When AgGa₅In in P4/mmm, No. 123 (-2.4% equibiaxial strain in (110)) is calculated with PET-OMat-S (machine-learned potential) (remark: doubtful: it relaxed to a cell whose proportions differ from the given one's by over 8%), the mean atomic volume is 21 Å3/atom.

We ran r2SCAN on LaCoH6 in R-3m and found that its Voigt–Reuss–Hill shear modulus is 48.91 GPa, its Hill-averaged Young's modulus is 120.6 GPa, its elastic stiffness c11 is 160.5 GPa, its elastic stiffness c12 is 42.16 GPa, its elastic stiffness c13 is 38.91 GPa and its elastic stiffness c33 is 122.7 GPa.

When Al₂LaLuO₆ in P3̄m1, No. 164 (under an applied pressure of 20 GPa) is calculated with PBEsol, the mean atomic volume is 11 Å3/atom.

When CdPb₃SSe₃ in Amm2, No. 38 (Amm2-type ordering) is calculated with PBEsol, the photon energy at which the absorption coefficient reaches 10 μm⁻¹ is 1.435 eV, the spectral reflectance at 589 nm is 52.34 %, the index of refraction n for 589 nm light is 5.335, the absorption index k at 589 nm is 2.155, the index of refraction n for 193 nm light is 1.229 and the absorption index k at 193 nm is 1.563.

When LiO₅PV in C2/m, No. 12 is calculated with PBEsol, the ΔHf is -2.4 eV per atom.

When HgMgZr in P4/nmm, No. 129 is calculated with PBEsol, the lowest optical phonon frequency at Γ (imaginary shown as negative) is 43.48 cm⁻¹.

When BaFe₂O₆Sr in P4/mmm, No. 123 (+4.5% [001]/[100] shear strain) is calculated with OFR2, the N(E) within ~0.2 eV of EF is 0.217 states/eV per atom and the maximum site-projected spin moment is 2.995 Bohr magnetons.

We ran LDA on Cl₄K₂Ni in I4/mmm, No. 139 and found that its magnetic moment per atom is 0.1 μ_B/atom.

We ran PET-OMat-S (machine-learned potential) on Al₂Fe₃Ga in P3̄m1, No. 164 and found that its ΔHf is -0.2 eV per atom.

In the lab, FeH6Mg2 (Fm-3m) shows a volume of 7.38 Å³/atom (diffraction). We ran SCAN on FeH₆Mg₂ in Fm3̄m, No. 225 and found that its mean atomic volume is 7 Å3/atom.

We ran PBEsol on As₄BeSi₂Zn in I4̄2m, No. 121 and found that its hole effective mass mh* harmonically averaged over directions is 0.179 m₀ and its median optical transition energy E_med is 3.938 eV.

We ran HSE12s on ordered Ag₄Al₁.₅Ga₁.₅ in Pm, No. 6 (Pm ordered phase, 58% dissimilar pairs) and found that its N(E) within ~0.4 eV of EF is 0.245 states/eV per atom.

We ran LDA on BGaN₂ in P3m1, No. 156 (+2% biaxial (0001) strain at constant perpendicular cell length) and found that its hole effective mass mh* harmonically averaged over directions is 0.701 m₀, its strain-induced change in total energy is 12.05 meV/atom and its mean in-plane stress (negative in compression) is 10.96 GPa.

We ran r2SCAN+D3(BJ) on BrC₆I₂N₃O₆ in C2, No. 5 (remark: doubtful: it includes the strain energy of another functional's geometry) and found that its ΔHf is 0.0 eV per atom.

When cubic perovskite BaNbO3 in Pm-3m (+2% biaxial strain in the (110) plane) is calculated with r2SCAN, the calculated VBM–CBM gap is 0.0 eV.

When Fe₂Mn₃Pt in P3m1, No. 156 is calculated with HISS (remark: not the ground state), the N(E) within ~0.2 eV of EF is 0.380 states/eV per atom, the spin polarisation near the Fermi level is -37.34 % and the maximum site-projected spin moment is 4.275 Bohr magnetons.